DFT-LDA run on W₂MoSi₆ (C2/m, no. 12), (100) facet, d_slab = 5.9 Å finished: density of states N(E) averaged over approximately EF ± 0.2 eV = 0.468 states/eV per atom
r2SCAN meta-GGA run on B-Ta₂O₅ (C2/c, no. 15), N substitutional on O (NO) (site 1 of 3), with 10% nitrogen finished: net magnetic moment of the simulation cell (spin only) = 1 μB
GGA-PBEsol run on InAlO₃ (P6₃/mmc, no. 194), neutral Al-site vacancy (VAl), 30 atoms/cell finished: net magnetic moment of the simulation cell (spin only) = 2.999 μB, maximum site-projected spin moment = 0.459 μB
r2SCAN meta-GGA run on 2H-WSSe (P63mc), sheet, 2 layers (remark: doubtful) finished: electron affinity χ = 4.73 eV
r2SCAN meta-GGA run on AlBN₂ (R3m, no. 160), neutral Al-site vacancy (VAl) (site 2 of 2), 32 atoms/cell finished: average outward movement of the atoms coordinating the defect site = 0.114 angstrom, maximum host-atom displacement = 0.154 angstrom
GGA-PBE run on Ti12AlIn3N4 (Im-3m), C substituting for N, 25% C finished: lattice parameter a = 8.389 angstrom, mean distance between the dopant and its 6 nearest neighbours = 2.109 angstrom, atomic volume change ΔΩ/Ω0 = 0.785 %
DFT-LDA run on WSiC₂ (R3m, no. 160) finished: density of states N(E) averaged over approximately EF ± 0.4 eV = 0.408 states/eV per atom
HSEsol run on NaAgO (F4̄3m, no. 216), (110) facet, d_slab = 6.0 Å finished: ionization energy = 4.54 eV
PBE+rVV10L run on Ca₂HfRuO₆ (I4/m, no. 87) finished: magnetic moment = 0.20 Bohr magnetons per atom
r2SCAN meta-GGA run on NaCl-type HoS finished: atomic volume = 21.0 Å³ per atom [observed: volume = 20.36 Å³/atom (diffraction)]
PBE+D4 run on Ca₃Hg₂, (100)-oriented film, approx. thickness 8 Å, Ag instead of the outermost Hg finished: WF = 2.95 eV
revPBE+D3(BJ) run on La₂GaAlO₆ (I4/m, no. 87), (100) facet, d_slab = 8.1 Å finished: ionization energy = 6.01 eV
RPBE run on MnP, (001)-oriented film, approx. thickness 9 Å, As instead of the outermost P finished: WF = 4.69 eV
GGA-PBE run on CrTaO₄ (Cmmm, no. 65), neutral Ta-on-Cr antisite defect (TaCr), -3% biaxial strain in the (001) plane ({001} in the parent tetragonal cell), 24-atom supercell, referenced to the pure elements finished: ΔEf = -0.57 eV
GGA-PBEsol run on ordered Sn₀.₂₅Si₀.₇₅ (R3m, no. 160), (112̄0) facet, 6.1 Å film with H-terminated surfaces finished: calculated electronic band gap = 1.37 eV
GGA-PBE run on B20 AuBe, (001) facet, d_slab = 9.3 Å finished: WF = 4.86 eV